First-principles data

When hexagonal diamond Si (space group P6$_{3}$/mmc, No. 194) (+1% [1$\bar{1}$00] uniaxial strain) is calculated with PET-OMat-S (machine-learned potential), the volume is 20.5 Å³/atom. Measurements on unstrained Si (Fd-3m) find a volume of 20.02 Å³/atom (diffraction).